Computed values

Calculations on monoclinic NbHfMgC [P2/m, No. 10] with OFR2 yield a DOS near E_F (about ±0.2 eV) of 0.642 states/eV per atom. Calculations on wurtzite MgS [P63mc] with PBE0 yield a calculated energy gap of 5.22 eV. Calculations on YbTaO4 [I41/amd] with r2SCAN (remark: 4f levels left out) yield a hole effective mass m_h* harmonically averaged over directions of 1.964 m₀, a Hill shear modulus of 34.22 GPa, a Young's modulus E in the Hill approximation of 95.50 GPa, an elastic stiffness coefficient c11 of 265.0 GPa and an elastic stiffness coefficient c12 of 94.56 GPa. With r²SCAN0, we obtain for rhombohedral potassium tribromide (KBr3) [R-3m, No. 166] a calculated energy gap of 4.15 eV. Calculations on orthorhombic C2H2N2O [Pnma, No. 62] (at 2 GPa) with HSE06+D3 yield a calculated energy gap of 5.26 eV. With PBEsol, we obtain for tetragonal In4CoRu3La2 [P-4m2, No. 115] a formation energy from the elements of 0.03 eV/atom. Calculations on hexagonal BaP [P-6m2, No. 187] with PET-MAD-S 1.6 (machine-learned potential) yield a formation energy from the elements of -1.20 eV/atom. Calculations on Te2SbAsCl2 [Cm] with r²SCAN+D3(BJ) yield a crystallographic density D_x of 4.941 g/cm^3, an average nearest-neighbour interatomic distance of 2.713 Å, a lattice parameter a of 26.11 Å, a cell parameter along the b axis of 4.008 Å, a unit-cell parameter c of 6.961 Å and a ∠(a, c) of the conventional cell of 105.3 deg. Calculations on TeSe3O [P1] (+4.5% uniaxial strain along [010]) with PET-OMAD-S (machine-learned potential) yield an average volume per atom of 24.8 A^3/atom. With MS0, we obtain for hexagonal manganese metal (Mn) [P63/mmc, No. 194] an average volume per atom of 10.2 A^3/atom. When Mn (I-43m) is measured, the volume is 12.21 Å³/atom (298 K, diffraction). Calculations on tetragonal Pd2CoMo [P4/mmm, No. 123] with MS1 yield a net spin moment of 0.59 Bohr magnetons per atom. Calculations on orthorhombic Ni4Pt2FeMn [Pmm2, No. 25] with r2SCAN yield a net spin moment of 1.32 Bohr magnetons per atom. With N12-SX, we obtain for monoclinic SnSr3Ge5P6 [Cm, No. 8] a calculated minimum direct band gap of 0.570 eV. With r2SCAN, we obtain for cubic RhTl2F6 [Fm-3m, No. 225] (uniaxial strain ε = -3% along [110]) (remark: doubtful: the gap is so narrow that the bands may be crossed or inverted) a calculated energy gap of 0.09 eV. Calculations on AgCu3Al8 [C222] with MACE-MPA-0 (machine-learned potential) yield an average volume per atom of 15.7 A^3/atom. With PET-OMAD-S (machine-learned potential), we obtain for CaCu6Si2 [P4/mmm] a Hill shear modulus of 47.61 GPa, a Young's modulus E in the Hill approximation of 125.0 GPa, an elastic stiffness coefficient c11 of 192.0 GPa, an elastic stiffness coefficient c12 of 31.52 GPa, an elastic stiffness coefficient c13 of 99.39 GPa and an elastic stiffness coefficient c33 of 174.5 GPa. With SOGGA, we obtain for monoclinic silicon(IV) selenide (SiSe2) [C2/m, No. 12] an average volume per atom of 20.0 A^3/atom. Experimentally, SiSe2 (Ibam) has a volume of 28.28 Å³/atom (diffraction). Calculations on L12 Fe3Ga [Pm-3m] (+0.75% uniaxial strain along [111]) with HISS yield a calculated energy gap of 0.00 eV. Calculations on orthorhombic tungsten monoboride with HSE03 yield an average volume per atom of 10.3 A^3/atom. In the lab, WB (I41/amd) shows a volume of 10.27 Å³/atom (diffraction). Calculations on orthorhombic AlCo8NbTi2 [Fmmm, No. 69] (-1% biaxial strain parallel to (001)) with r2SCAN yield a d_max from Nb to its first coordination shell of 2.755 Å and a strain along the (001) plane normal of 0.965 %. Calculations on monoclinic HgZnCu4Ge2S2Se6 [Cm, No. 8] (+1.5% biaxial strain parallel to (001)) with PBEsol yield an average volume per atom of 21.6 A^3/atom. Calculations on orthorhombic GaScYN3 [Imm2, No. 44] (at 2.5 GPa) with LAK yield an average volume per atom of 12.1 A^3/atom. With PBEsol, we obtain for orthorhombic GaCsTe2 [Ama2, No. 40] (+0.75% [100]/[001] shear strain) an electron effective mass of 0.66 m₀. With HSE06, we obtain for rhombohedral Al5P2AsSb2 [R3m, No. 160] a calculated minimum direct band gap of 1.076 eV.